Computed values

With HSE06, we obtain for KAuC2 (P4/mmm) a theoretical min. direct gap of 3.058 eV. With HSE06, we obtain for full-Heusler LiRhGa2 a theoretical Eg of 0.00 eV. When it is measured, the band gap is 0 eV (a metal, no gap).